1. Al$_2$Ga$_3$InN$_6$ (space group P$\bar{4}$m2, no. 115), point defect Hg$_{In}$, 1 out of 4: DFT-PBE (remark: doubtful) calculated width of the largest electronic gap close to E$_F$ 0.927 eV
2. orthorhombic magnesium silicon nitride (space group Pna2$_1$, no. 33), point defect Mg$_{i}^{0}$, 32-site supercell: HSE06@PBE calculated width of the largest electronic gap close to E$_F$ 2.670 eV, calculated energy separation between the highest filled and lowest empty states 2.670 eV; vs observed: undoped MgSiN2 (Pna21): band gap = 5.6 eV (X-ray emission and absorption)
3. Ga8Se5S3 (space group P3m1): HSE06@PBE calculated width of the largest electronic gap close to E$_F$ 1.795 eV, calculated energy separation between the highest filled and lowest empty states 1.795 eV
4. GeHfMg$_2$O$_6$ (space group R3, no. 146), point defect Ga$_{Hf}$, 1 out of 4: DFT-PBEsol calculated width of the largest electronic gap close to E$_F$ 3.898 eV, calculated energy separation between the highest filled and lowest empty states 0.000 eV
5. rhombohedral germanium(II) selenide: PBE0@PBE calculated width of the largest electronic gap close to E$_F$ 1.069 eV, calculated energy separation between the highest filled and lowest empty states 1.069 eV; vs observed: GeSe (Pnma): band gap = 1.2 eV (optical)
6. Nb$_2$O$_{10}$TaV (space group Pm, no. 6), point defect N$_{O}$ (site 3 of 10), x_N = 5%: DFT-PBE calculated width of the largest electronic gap close to E$_F$ 0.658 eV, calculated energy separation between the highest filled and lowest empty states 0.000 eV
7. GaAlB4N6 (space group P3m1): DFT-HSE06 calculated width of the largest electronic gap close to E$_F$ 4.423 eV, calculated energy separation between the highest filled and lowest empty states 4.423 eV
8. MgCd2ZnS4 (space group P3m1), neutral Cd vacancy (site 1 of 2), 32-atom cell: DFT-PBEsol calculated width of the largest electronic gap close to E$_F$ 1.592 eV, calculated energy separation between the highest filled and lowest empty states 0.000 eV